Simulation summary

When Ca4Zr3O10 [Pbca] is calculated with r2SCAN, the V/N is 13.3 Å³/atom.

When Ba2Co(PO4)2 [P2_1/c] is calculated with r²SCAN+U, the density is 4.54 g/cm³ and the energy relative to competing phases is 11 meV/atom.

When Ba2Sr5B4S13 [C2/c] is calculated with HSE06, the calculated band-gap energy is 3.44 eV.

As measured, SiO2 (P3221) has a mean surface energy of 0.78 J/m² (quartz, powder). We ran r2SCAN on α-quartz SiO2 [P3_221] (remark: with most of the surface rearranged) and found that its crystal elongation from the Wulff construction is 1, its flatness of the Wulff polyhedron is 1.113, its area fraction of the dominant facet family in the Wulff shape is 100 %, its ⟨γ⟩_Wulff is 1.26 J m⁻², its formation energy of a 5 nm nanoparticle is -2.873 eV/atom and its sphericity of the Wulff shape is 0.81.

When a neutral manganese monovacancy (VMn) in Mn3WO6 [R-3] (Mn-rich) is calculated with r²SCAN+U, the E_form is 3.15 eV.

Experiment gives SnSe0.25S0.75 (alloy, orthorhombic, Pnma) a smallest direct gap of 1.2 eV (film, UV-Vis transmission). We ran HSE06 on ordered SnSe0.25S0.75 [Pm] and found that its calculated band-gap energy is 1.02 eV.

When La4MgMo2O12 [R-3] is calculated with r²SCAN+U, the density is 6.68 g/cm³ and the energy relative to competing phases is 25 meV/atom.

When BaIn2Al2 [I4/mmm] is calculated with r²SCAN+rVV10, the total magnetic moment per atom is 0.00 μB/atom.

We ran r2SCAN on the (0001) face of GdAl2Si2 [P-3m1] and found that its surface energy is 0.89 J m⁻².

We ran r2SCAN on Nb7Fe6 [R-3m] and found that its V/N is 15.0 Å³/atom.

When Y4As3 [R-3m] is calculated with r²SCAN+D4, the V/N is 26.6 Å³/atom.

When PbBe15Te8S8 [C2] is calculated with DD-r²SCANH with spin-orbit coupling, the calculated band-gap energy is 2.08 eV.

We ran r²SCAN+U+rVV10 on Ca2TaMoO6 [P2_1/m] and found that its V/N is 12.2 Å³/atom.

We ran the study of adsorption in HSE06 (starting from r²SCAN+rVV10's structures) on the (010) face of CsLaZnTe3 [Cmcm] and found that its hydrogen adsorption energy calculated with the HSE06 hybrid functional is 1.63 eV.

When Ca5Ir3O12 [P-62m] (double counting: following, kelvin: 600) is calculated with r²SCAN+DMFT at 600 K, the percentage of magnetic-ion-derived states at the poorer edge of the DMFT gap Eg, reported as 0 if Eg is zero or set by a wide band is 0.00 %.

We ran r²SCAN+rVV10 on the (221) face of Zr3Ge2 [P4/mbm] and found that its vacuum work function is 3.95 eV.

When Na2MgSiO4 [Pc] is calculated with r2SCAN, the density is 2.68 g/cm³, the energy relative to competing phases is -9 meV/atom and the energy of cohesion is 5.16 eV/atom.

When AgH7C5O2 [P21/c] is calculated with r²SCAN+rVV10, the bulk modulus B is 20 GPa.

We ran HSE06 on Sn2O3 [P2_1/c] and found that its calculated band-gap energy is 2.59 eV.

When the (001) face of Tl2ZrTe3 [P2_1/m] is calculated with r²SCAN+rVV10, the ionization potential (IP) is 4.02 eV.

When Ne (Fm-3m) is measured, the band gap is 21.6 eV (solid). When fcc Ne [Fm-3m] is calculated with HSE06, the calculated band-gap energy is 14.35 eV.

We ran r²SCAN+rVV10 on Hg2CdSe3 [Imm2] and found that its crystal elongation from the Wulff construction is 1.01, its flatness of the Wulff polyhedron is 1.14, its area fraction of the dominant facet family in the Wulff shape is 43 %, its ⟨γ⟩_Wulff is 0.35 J m⁻², its formation energy of a 5 nm nanoparticle is -0.310 eV/atom and its sphericity of the Wulff shape is 0.93.

We ran r²SCAN+rVV10 on the (101) face of CuAu-type NbIr and found that its surface energy is 2.70 J m⁻².

We ran r²SCAN+rVV10 on Sc2Nb3Si3 [Amm2] and found that its ΔEf is -0.75 eV/atom.

When Ca4N2S [Pnma] is calculated with r²SCAN+rVV10, the V/N is 18.3 Å³/atom.

We ran r2SCAN on ScSbO3 [Pmmn] and found that its ΔEf is -2.32 eV/atom.

When Fe8Al2Si [R-3m] is calculated with r2SCAN, the density is 6.78 g/cm³, the energy relative to competing phases is 14 meV/atom, the energy of cohesion is 4.67 eV/atom and the density of states at the Fermi level is 0.63 per eV per atom.

We ran r²SCAN+rVV10 on CsAgCO3 [Ibca] and found that its V/N is 16.9 Å³/atom.

We ran BEEF-vdW, on RPBE's structures on the (001) surface of TaNbN [P4/nmm] (slab: large) and found that its E_ads(O) from BEEF-vdW is -0.39 eV.

When the (011) face of W2CoB2 [Immm] (no spin) is calculated with r2SCAN, the vacuum work function is 4.53 eV.

We ran r2SCAN on the (10-10) face of Sc5MgGa3 [P6_3/mcm] (remark: on the ScMgGa side of (10−10), with the saddle 0.81 eV below the gas) and found that its kinetic barrier to dissociative adsorption of H2O gas with the r2SCAN meta-GGA is 0.00 eV.

We ran r2SCAN on Zr4V4Ni3Ru [Amm2] and found that its ΔEf is -0.30 eV/atom.